How well do first-principles methods describe anti-CdCl2-type Cs2O?

### Band gap
| source | value | notes |
|---|---|---|
| GW (G0W0@r²SCAN) | 2.45 eV | calculated |
| DFT (LDA) | 0.82 eV | calculated |
| DFT-PBEsol | 0.93 eV | calculated |
| DFT-r2SCAN | 1.30 eV | calculated |
| DFT-HSE06 | 2.27 eV | calculated |
| WC | 0.88 eV | calculated |
| DD-RSH-CAM with spin-orbit coupling | 3.43 eV | calculated |
| r²SCAN+D4 | 1.30 eV | calculated |
| HSE06+D3 | 2.08 eV | calculated |
| DFT-PBE | 0.97 eV | calculated |
| PBE0 | 2.68 eV | calculated |
| revPBE+D3(BJ) | 1.16 eV | calculated |
| TASK | 3.32 eV | calculated |
| mBJ | 2.84 eV | calculated |
| lab | 2.1 eV | n-type, approximate |
| lab | 2.0 eV | approximate |
| lab | 1.65 eV | optical gap, an indirect edge, at 4.2 K, by optical absorption |

### Formation energy
| source | value | notes |
|---|---|---|
| SCAN | -1.162 eV/atom | calculated |
| r²SCAN+rVV10 | -1.195 eV/atom | calculated |
| SevenNet-0+D3(BJ) (machine-learned potential) | -1.11 eV/atom | calculated |
| MACE-MPA-0 (machine-learned potential) | -1.077 eV/atom | calculated |
| HSE06+D3 | -1.102 eV/atom | calculated |
| vdW-DF3-opt2 | -1.185 eV/atom | calculated |
| DFT-PBEsol | -1.076 eV/atom | calculated |
| SevenNet-l3i5+D3(BJ) (machine-learned potential) | -1.095 eV/atom | calculated |
| DFT-r2SCAN | -1.122 eV/atom | calculated |
| SevenNet-l3i5 (machine-learned potential) | -0.992 eV/atom | calculated |
| lab | -345.9 kJ/mol, or -1.195 eV/atom | formation enthalpy, 298 K, thermochemical tables |
| lab | -82.1 kcal/mol, or -1.19 eV/atom | formation enthalpy, 298 K |

### Cohesive energy
| source | value | notes |
|---|---|---|
| AFQMC on cohesion (with the RPA's size correction) | 2.55 eV/atom | calculated |
| DFT-r2SCAN | 2.52 eV/atom | calculated |
| r²SCAN+rVV10 | 2.66 eV/atom | calculated |
| diffusion Monte Carlo on cohesion (with LDA's fixed nodes) | 2.52 eV/atom | calculated |
| lab | 173 kcal/mol, or 2.501 eV per atom | atomization energy per formula unit |

### Direct gap
| source | value | notes |
|---|---|---|
| DFT-r2SCAN | 1.83 eV | calculated |
| MS2 | 1.63 eV | calculated |
| GW (G0W0@PBE) | 2.17 eV | calculated |
| DFT (LDA) | 1.40 eV | calculated |
| PBE+D3(BJ) | 1.56 eV | calculated |
| RPBE | 1.64 eV | calculated |
| r²SCAN+rVV10 | 2.18 eV | calculated |
| vdW-DF3-opt2 | 1.62 eV | calculated |
| DFT-HSE06 | 2.92 eV | calculated |
| DFT-PBE | 1.50 eV | calculated |
| DFT-PBEsol | 1.49 eV | calculated |
| PBE0 | 3.31 eV | calculated |
| mBJ | 3.34 eV | calculated |
| GW (G0W0@r²SCAN) | 2.99 eV | calculated |
| lab | 2.2 eV | smallest direct gap, powder, 4.2 K, optical absorption |

### Density
| source | value | notes |
|---|---|---|
| r²SCAN+rVV10 | 4.89 g/cm³ | calculated |
| vdW-DF3-opt2 | 4.83 g/cm³ | calculated |
| DFT-PBEsol | 4.613 g/cm³ | calculated |
| DFT-r2SCAN | 4.543 g/cm³ | calculated |
| SCAN | 4.65 g/cm³ | calculated |
| HSE06+D3 | 4.68 g/cm³ | calculated |
| lab | 4.65 g/cm³ | - |

### Volume
| source | value | notes |
|---|---|---|
| AM05 | 35.71 Å³/atom | calculated |
| vdW-DF3-opt2 | 32.31 Å³/atom | calculated |
| DFT-PBE | 38.08 Å³/atom | calculated |
| r²SCAN+rVV10 | 31.9 Å³/atom | calculated |
| WC | 35.25 Å³/atom | calculated |
| PET-OMat-S (machine-learned potential) | 36.47 Å³/atom | calculated |
| SevenNet-l3i5 (machine-learned potential) | 36.21 Å³/atom | calculated |
| revPBE+D3(BJ) | 33.93 Å³/atom | calculated |
| DFT-PBEsol | 33.81 Å³/atom | calculated |
| r²SCAN+D3(BJ) | 32.71 Å³/atom | calculated |
| MS2 | 35.02 Å³/atom | calculated |
| DFT (LDA) | 30.61 Å³/atom | calculated |
| DFT-r2SCAN | 34.33 Å³/atom | calculated |
| HSE06+D3 | 30.69 Å³/atom | calculated |
| lab | 33.10 Å³/atom | diffraction |